Ti$_2$WO$_7$ (space group P2$_1$/c, #14) (non-spin-polarized) was studied in r2SCAN+rVV10, where its volume equals 10.9 Å³/atom. AlSbO3 (space group Pcca) was studied in r2SCAN+rVV10, where its volume equals 12.6 Å³/atom. Ba2MnAlN3 (space group P-1) was studied in DFT (r2SCAN), where its volume equals 17.1 Å³/atom. Ge2Te (space group P-3m1) was studied in r2SCAN+rVV10, where its volume equals 27.4 Å³/atom. Within DFT (r2SCAN), Rb$_3$AgO (space group Pm$\bar{3}$m, #221) is found to have a volume of 34.8 Å³/atom. Sr$_2$Fe$_3$RuSi$_4$ (space group P1, #1) was studied in DFT (r2SCAN), where its volume equals 17.5 Å³/atom. Within DFT (r2SCAN), Mn$_5$Ir$_3$ (space group Pbam, #55) is found to have a volume of 13.8 Å³/atom. Within r2SCAN+rVV10, CdSn$_2$As$_2$ (space group F222, #22) is found to have a volume of 29.3 Å³/atom. zinc-blende VN (space group F$\bar{4}$3m, #216) was studied in DFT (r2SCAN), where its volume equals 11.0 Å³/atom. When VN (Fm-3m) is measured, the volume is 8.79 Å³/atom (diffraction). Within hybrid DFT (HSE06), Cs3MgCo2FeO8 (space group P-4) is found to have a volume of 19.4 Å³/atom. Within DFT (r2SCAN), NaLaMgWO$_6$ (space group Pc, #7) is found to have a volume of 12.0 Å³/atom. In experiments on NaLaMgWO6 (C2/m), the volume is 12.05 Å³/atom (diffraction). Within DFT (r2SCAN), Ba$_2$InCrN$_4$ (space group C2/m, #12) is found to have a volume of 18.1 Å³/atom. Within r2SCAN+rVV10, UReO$_6$ (space group P2$_1$/m, #11) is found to have a volume of 15.1 Å³/atom. Within r2SCAN+rVV10, LaSbTe$_3$ (space group Pm, #6) is found to have a volume of 32.3 Å³/atom. Within DFT (r2SCAN), Ba$_2$Al$_2$Se$_5$ (space group P2$_1$/c, #14) is found to have a volume of 29.9 Å³/atom. NaFe$_4$In$_2$SbO$_{12}$ (space group R3, #146) was studied in r2SCAN+U, where its volume equals 11.1 Å³/atom.